DFT results

| Crystal | Space group | Case | Method | Result | experiment |
|---|---|---|---|---|---|
| Be2SiTe4 | I-42m | - | r²SCAN+rVV10 | theoretical energy gap 0.7 eV | - |
| ScIn6Sn | P4/mmm | - | r2SCAN meta-GGA | magnetic moment per atom 0.0 μB per atom | - |
| B1 MgS | - | - | r2SCAN meta-GGA | cell volume per atom 18 Å³ per atom | volume = 17.61 Å³/atom (diffraction) |
| YHfN2 | Fd-3m | - | r2SCAN meta-GGA | formation energy from the elements -2.0 eV per atom | - |
| Ba2Sr2AsPH2 | P21 | wavelength: 1550 | HSE06 hybrid DFT | HSE06 refractive index at 1550 nm 2.51; birefringence Δn (λ = 1550 nm, HSE06 bands) 0.073 | - |
| WRe | P4/nmm | (001) surface | r2SCAN meta-GGA | vacuum work function 4.2 eV | - |
| K10Cd4Si4S17 | R3c | - | r²SCAN+rVV10 | density 2.65 g cm⁻³; energy above the lowest-energy combination of other phases 38 meV per atom; cohesive energy E_c 3.63 eV per atom | - |
| AgLa9Si6O26 | P3 | temperature: 300 | Boltzmann equation in PET-MAD, on a structure that the potential relaxed and DFT didn't | Tr(κ_L)/3 at room temperature (BTE, ML interatomic potential) 1.05 W/(m K); maximum directional lattice thermal conductivity κ_lat at room temperature (BTE with MLIP force constants) 1.25 W/(m K); lowest directional lattice thermal conductivity at room temperature from the Boltzmann transport equation with a machine-learning interatomic potential 0.95 W/(m K); max/min LTC anisotropy at room temperature (MLIP-BTE) 1.32; mean phonon thermal conductivity κ_ph at room temperature for isotopically pure material (Boltzmann transport, machine-learned force field) 1.05 W/(m K); MLIP-BTE average phonon linewidth normalized by frequency at room temperature 4.35 % | - |
| ordered In0.5Ga0.5F3 | R-3 | - | r2SCAN meta-GGA | theoretical direct gap E_g^dir 5.59 eV | - |
| Sr3Mg2CdZn3Sb6 (0001) surface | P31m | - | r2SCAN meta-GGA | surface energy 0.4 J m-2 | - |
| ScZr3CN3 | Pm-3m | spin-orbit: if heavy | r2SCAN meta-GGA | ρ(300 K) for 8 nm × 8 nm wire (r2SCAN, SOC-corrected where applicable) 24.7 uOhm cm | - |
| ordered AgInTe1.5S0.5 | C2 | - | HSE06 hybrid DFT | theoretical direct gap E_g^dir 1.06 eV; theoretical E_g (with SOC) 0.91 eV | - |
| Zr4BeB7 (10-12) surface | P6/mmm | - | r2SCAN meta-GGA | surface energy 3.4 J m-2 | - |
| Rb2CuOsO6 | I4/m | temperature: 300 | Boltzmann equation in PET-MAD, on a structure that the potential relaxed and DFT didn't | relative coherence contribution to the lattice thermal conductivity at room temperature (BTE, machine-learned potential) 19.39 %; four-phonon scattering rate normalized to the total rate for heat-carrying phonons at room temperature (BTE with MLP force constants) 14.8 %; phonon mean free path at which the normalized cumulative κ_L reaches 0.5 (BTE with an MLFF, T = 300 K) 4.8 nm; phonon thermal conductivity along a at room temperature from the BTE with MLIP force constants 1.98 W/(m K); BTE-calculated LTC along the b axis at room temperature using a machine-learning force field (MLFF) 1.98 W/(m K); c-axis lattice thermal conductivity at room temperature from the Boltzmann transport equation with a machine-learned potential 0.74 W/(m K) | - |
| Ca2LaBiGe2O9 | P21/c | - | r2SCAN meta-GGA | formation energy from the elements -2.5 eV per atom | - |
| Cu3Au3Nb2Se8 | R3m | temperature: 300 | r2SCAN meta-GGA | maximum directional lattice thermal conductivity at room temperature from the Boltzmann transport equation with r2SCAN 0.60 W/(m K); average lattice thermal conductivity κ_L at room temperature without isotope scattering (Boltzmann transport equation, r2SCAN) 0.54 W/(m K); four-phonon (4ph) share of scattering among the phonons responsible for heat transport at room temperature from the Peierls–Boltzmann equation in r2SCAN 34.2 %; phonon mean free path at 50% cumulative lattice thermal conductivity at room temperature (BTE, r2SCAN) 13.4 nm; lattice thermal conductivity along the a axis at room temperature from the Boltzmann transport equation with r2SCAN 0.50 W/(m K); lattice thermal cond. κ_latt ∥ b (T = 300 K, r2SCAN, Boltzmann eq.) 0.50 W/(m K) | - |
| Ti2Nb | P-3m1 | - | r²SCAN+rVV10 | largest site-resolved magnetic moment 0.61 μB; magnetic polarization J 0.00 T; Fermi-level spin polarization magnitude 0.00 %; ferromagnetic stabilization energy relative to the lowest competing magnetic order -7 meV per magnetic atom | - |
| Hg2Mo2As3PSe4 | Pm | - | r²SCAN+rVV10 | shear modulus 22 GPa; elastic modulus 55 GPa | - |
| Ba2ScSbO6 | Fm-3m | temperature: 300 | Boltzmann equation in r²SCAN | average κ_L at room temperature (BTE, r2SCAN) 9.28 W/(m K); worst-direction phonon thermal conductivity k_ph at room temperature (Boltzmann transport, r2SCAN) 9.28 W/(m K); max/min LTC anisotropy at room temperature (DFT-r2SCAN + BTE) 1.00; average phonon broadening relative to mode frequency at room temperature from the BTE with the r2SCAN functional 1.43 %; fraction of the phonon thermal conductivity carried by interband tunneling at room temperature (r2SCAN BTE) 3.22 % | - |
| NaScTi15O32 | Pmm2 | - | B3LYP | density 2.95 g cm⁻³; energy above the lowest-energy combination of other phases 68 meV per atom | - |
| Dy2Ir3Al | R-3m | - | r²SCAN with the coupling to phonons | r2SCAN Sommerfeld coefficient 8.15 mJ/(mol K²) | - |
| LaPd2B2C | I4/mmm | - | r2SCAN meta-GGA | formation energy from the elements -0.6 eV per atom | - |
| CdMnFe4O8 | F-43m | - | r²SCAN+U | E(lowest collinear) − E(noncollinear) 0.0 meV per magnetic atom; energy lowering due to spin noncollinearity with the structure frozen 0.0 meV per magnetic atom; energy lowering from the most stable planar or collinear to a non-coplanar spin structure 0.0 meV per magnetic atom; energy gain of the lowest magnetic state found (collinear or noncollinear) over the trial's own order 0.0 meV per magnetic atom; net magnetisation per magnetic atom with non-collinear spins allowed 3.00 μB; magnetisation with non-collinear order allowed 1.08 T | - |
| ScAlO3 | Pbcn | - | DFT (PBEsol) | shear modulus 61 GPa; elastic modulus 159 GPa | ScAlO3 (perovskite, Pnma): shear modulus = 140 GPa (isotropic aggregate value) |
| ScWN3 | R3c | - | a fit to the RPA's screening (on r²SCAN's bands) | inverse screening length 1.45 Å⁻¹ | - |
| Pb4CuSe4Br | P3m1 | wavelength: 248 | HSE06 with independent particles | α_HSE06(248 nm) 122.92 per μm; ε_∞ (HSE06-IPA) 11.56 | - |
| GaTeI | Pnnm | - | HSE06+D3 | formation energy from the elements -0.5 eV per atom | - |
| KTlTe (012) surface | Pnma | - | r²SCAN+rVV10 | surface energy 0.3 J m-2 | - |
| Y4TaN5 | I4 | - | Meep, on r²SCAN | dense L/S contrast of the mask 99.9 %; best focus (BF) difference between two pitches on the photomask 11.0 nm | - |
| Li3Cu2Zn4 | P-3m1 | - | r2SCAN meta-GGA | cell volume per atom 13 Å³ per atom | - |
| Li3TlF6 | R3 | - | r²SCAN+rVV10 | magnetic moment per atom 0.0 μB per atom | - |
| Sn4Sb3 | R-3m | - | r2SCAN meta-GGA | spin polarization of the current (negative for minority spin) 0.00 %; minimum directional plasma frequency 4.12 eV; maximum plasma frequency over all directions 6.11 eV; ρλ 18.2 10⁻¹⁶ Ω m²; best-axis ρλ product 15.3 10⁻¹⁶ Ω m²; ρλ along the worst axis 29.2 10⁻¹⁶ Ω m² | - |